First-principles data

compound & space group & system & theory & remark & result & experiment \\
\hline
NbWSe4 & Cm & sheet, 1 layer & LDA & - & density of states within about 0.2 eV of the Fermi energy 0.607 states/eV per atom & - \\
Ge2BiSbS5 & R3m & neutral Sb-on-Bi antisite, 36-atom cell, from the pure elements & PET-OMat-S (machine-learned potential) & doubtful: it includes the strain energy of another functional's geometry & ΔEf 0.12 eV & - \\
2H-WSe2 & P63/mmc & under +4.5% of biaxial strain in the (0001) plane & PBE & - & calculated maximum gap around the Fermi energy 0.606 eV; calculated ε(lowest unoccupied) − ε(highest occupied) 0.606 eV & unstrained WSe2 (2H, P63/mmc): band gap = 1.2 eV \\
trigonal Mg2SnS3 & No. 164 & (10-10) facet, 6.6 Å thick film & PBEsol & - & calculated band gap 1.81 eV & - \\
trigonal WMo3N4 & No. 164 & Ru_Mo (site 2 of 2), site fraction 1/12 & PBEsol & - & density of states within about 0.4 eV of the Fermi energy 0.426 states/eV per atom & - \\
rhombohedral Si2CGe & No. 160 & (11-20) facet, 10.1 Å thick film & RPBE & - & WF 4.26 eV & - \\
trigonal InGa2P3 & No. 156 & (11-20) facet, 3.9 Å thick film & PBEsol & - & surface energy γ 0.61 J/m² & - \\
monoclinic YSc2N3 & No. 10 & V_N (q = 0) (site 2 of 4), 24-atom simulation cell, with respect to the elemental phases & PBE & - & ΔEf 3.10 eV & - \\
rhombohedral Hf2Zr2N3 & No. 160 & V_N (q = 0) (next to 6 Zr), 28-atom supercell & rSCAN & - & density of states within about 0.4 eV of the Fermi energy 0.453 states/eV per atom & - \\
HfSeTe & - & I_Te in a sheet, 14.3% I-doped & PBEsol & - & vertical distance between the top and bottom atoms 3.417 Å; average distance from the dopant site to its 3 nearest neighbors 2.949 Å; relative change in area per atom -1.412 % & - \\
hexagonal Mg5In & No. 189 & (10-10) facet, 19.2 Å thick film & PBEsol & - & WF 3.47 eV & - \\
rhombohedral NaH6TeO6F & No. 146 & V_H (q = 0) (site 1 of 2), 30-atom simulation cell, with respect to the elemental phases & LDA & doubtful: it includes the strain energy of another functional's geometry & ΔEf 3.70 eV & - \\
tetragonal Ba4TiNbSn2O12 & No. 139 & - & MACE-MPA-0 (machine-learned potential) & - & ΔHf -2.73 eV/atom & - \\
2H-tungsten telluride & - & two-dimensional crystal, 3-layer & rVV10 & - & valence band maximum below the vacuum level 4.77 eV & - \\
24H-cadmium(II) iodide & - & two-dimensional crystal, 3-layer & PBE0@PBE & - & electron affinity 3.32 eV & - \\
rhombohedral LiMg2Pt & No. 166 & Mg_Pt (q = 0), biaxially strained by +2% in the (111) plane, cell of 32 atoms & PBE & - & mean radial shift ⟨Δr⟩ of the defect's first neighbours (negative if inward) 0.157 Å; maximum displacement of a host atom from its unrelaxed position 0.163 Å & - \\
monoclinic Al4PSb3 & No. 8 & - & PET-MAD-S 1.6 (machine-learned potential) & - & cell volume per atom 27.0 Å^3/atom & - \\
trigonal CdZn3O4 & No. 156 & V_Zn (q = 0) (site 1 of 3), 32-atom simulation cell, with respect to the elemental phases & PBE & doubtful: it includes the strain energy of another functional's geometry & ΔEf 5.20 eV & - \\
monoclinic magnesium metasilicate (MgSiO3) & No. 12 & V_O (q = 0) (next to 3 Si), 30-atom simulation cell, with respect to the elemental phases & PBEsol & - & ΔEf 6.40 eV & - \\
CrSBr & Pmmn & sheet, 1 layer & LDA & - & electron affinity 5.49 eV & - \\
orthorhombic yttrium orthochromite (YCrO3) & No. 62 & (001) facet, 5.2 Å thick film & PBEsol & not the ground state & valence band maximum below the vacuum level 3.98 eV & - \\
trigonal HgZnSeTe & No. 156 & (11-20) facet, 4.3 Å thick film & LDA & - & electron affinity 3.28 eV & - \\
InSbNi2O6 & R3 & neutral Sb-on-Ni antisite (site 2 of 2), 40-atom cell, from the pure elements & TPSS & not the ground state; doubtful: it includes the strain energy of another functional's geometry & ΔEf 1.11 eV & - \\
cubic yttrium platinum antimonide (YPtSb) & No. 216 & - & SevenNet-l3i5 (machine-learned potential) & - & polycrystalline P-wave velocity 4.019 km/s; vt (polycrystal) 2.012 km/s; θD from elastic constants 232.2 K & longitudinal speed of sound = 4.409 km/s (polycrystal, 92.4% dense, ultrasonic pulse echo), transverse speed of sound = 2.512 km/s (polycrystal, 92.4% dense, ultrasonic pulse echo), Debye temperature = 283 K (polycrystal, 92.4% dense, from elastic constants, from ultrasonic pulse-echo speeds of sound) \\